Computed values

Within MACE-MPA-0+D3(BJ) (machine-learned potential), orthorhombic ordered SrHf0.5Ti0.5O3 (Amm2) is found to have a lowest optical phonon frequency at Γ (imaginary shown as negative) of 73.78 1/cm. Within DFT (PBE), hexagonal Ru2Co (P-62m) is found to have an electronic density of states near the Fermi level (within about 0.2 eV) of 1.247 states/eV per atom. Within DFT (PBEsol), marcasite-type RuSb2 (Pnnm) (+1.5% biaxial strain in the (100) plane, other dimensions held) is found to have a mean nearest-neighbour (NN) spacing of 2.646 Å, a minimum distance from Ru to its nearest neighbors of 2.646 Å and a maximum distance from Ru to its first-shell neighbors of 2.665 Å. Within DFT (PBEsol), fcc calcium (Fm-3m) (ε = -3% along [001], all other strain components zero) is found to have an electronic density of states near the Fermi level (within about 0.2 eV) of 1.293 states/eV per atom. C54 titanium disilicide (Fddd) (+1.2% (001) biaxial strain) was studied in DFT (PBE), where its volume equals 14.5 A^3/atom. In experiments on unstrained TiSi2 (Fddd), the volume is 14.14 Å³/atom (diffraction). TiNbCo6 (P4/mmm) (-2% uniaxial strain along [001]) was studied in DFT (PBEsol), where its cell parameter a equals 3.582 Å, its unit cell dimension c equals 6.949 Å, its volumetric mass density equals 9.205 g/cm^3, its mean nearest-neighbour (NN) spacing equals 2.484 Å, its minimum distance from Ti to its nearest neighbors equals 2.474 Å and its maximum distance from Ti to its first-shell neighbors equals 2.533 Å. rhombohedral ordered In0.5Ga0.5P (R3m) (in the InGaAs2 lattice) was studied in HSEsol, where its calculated minimum direct energy gap equals 0.842 eV. In experiments on unstrained In0.5Ga0.5P (R3m), the band gap is 1.8 eV (spontaneously ordered sample, approximate value). Within DFT (PBE), HfMoO5 (Pm) (-4.5% uniaxial strain along [100]) is found to have a strain-induced change in total energy of 12.20 meV/atom and a uniaxial tensile stress (negative in compression) of -5.375 GPa. spinel cadmium indate was studied in DFT (PBE), where its calculated minimum direct energy gap equals 0.955 eV. hexagonal Fe5Ni (P-6m2) was studied in DFT (PBE) (remark: not the ground state; doubtful), where its electronic density of states near the Fermi level (within about 0.2 eV) equals 1.347 states/eV per atom, its spin polarization near the Fermi level equals 13.03 %, its maximum local spin moment equals 1.424 Bohr magnetons, its Drude plasma energy ħω_p averaged over directions equals 4.824 eV, its Drude ħω_p (ab-plane component) equals 5.395 eV and its Drude plasma frequency for light polarized along c equals 3.406 eV. Within r2SCAN meta-GGA, tetragonal InLiO (P-42m) is found to have a volume of 16.4 A^3/atom. orthorhombic ordered BaZr0.5Ti0.5O3 (Amm2) (-2% (100) biaxial strain) was studied in DFT (PBE), where its strain-induced change in total energy equals 8.133 meV/atom and its average in-plane stress (tensile positive) equals -4.801 GPa.